First-principles data

PBE predicts that 6H-SiC (P63mc) (started as P63mc) has a mean atomic volume of 11 A^3/atom. As measured, it has a volume of 10.36 Å³/atom (6-layer polytype, diffraction).

r2SCAN gives tetragonal Cs₃RbV₂F₁₂ (P4̄m2) a magnetization M of 0.1 μ_B/atom.

PET-OMat-S (machine-learned potential) predicts that α-zirconium (P6₃/mmc) (uniaxial [112̄0] strain of +1%) has a lowest ω_opt(Γ) (< 0 if imaginary) of 57.77 cm-1.

HSE06 gives an isolated sheet of ZnSnBr₆ (+1% in-plane biaxial strain) a computed band gap of 3.2 eV.

PBEsol predicts that orthorhombic Ti₁₀Ge₅Si (Amm2) ((100)-plane biaxial strain: +3%, cell clamped out of plane) has a computed band gap of 0.0 eV.

GW (G0W0 from PBE) predicts that w-aluminium nitride ((101̄0) in-plane biaxial strain of +1.6%) has a computed Eg^dir of 5.487 eV. In experiments on unstrained AlN (wurtzite, P63mc), the band gap is 6.1 eV (0 K).

PBEsol+D3 predicts that monoclinic In₃Al₃P₂As₄ (Cm) ((010)-plane biaxial strain: +1.6%, cell clamped out of plane) has a computed band gap of 0.7 eV.

PBEsol predicts that orthorhombic BaSrZrTiO₆ (Pmm2) (uniaxial [001] strain of -2.4%) has a cell length a of 4.086 Å, a lattice parameter b of 5.751 Å, a lattice parameter c of 5.582 Å, a ρ of 5.824 g/cm^3, a mean NN distance of 2.143 Å and a minimum first-shell coordination distance d_min of O of 1.944 Å.

PBEsol predicts that tetragonal Pb₂SnTiO₆ (P4/mmm) has a mean atomic volume of 13 A^3/atom.

MACE-MPA-0 (machine-learned potential) gives RuTiSi4 (R-3m) a C44 of 91.67 GPa.

GW (G0W0 from PBE) predicts that w-boron nitride (uniaxial [112̄0] strain of +1%) has a computed band gap of 6.8 eV. Measurements on unstrained BN (adamantine) find a band gap of 6.5 eV (300 K).

PBE+D3(BJ) predicts that MgMnPCl (R3m) (remark: not the ground state) has a formation energy per atom of -0.7 eV atom⁻¹.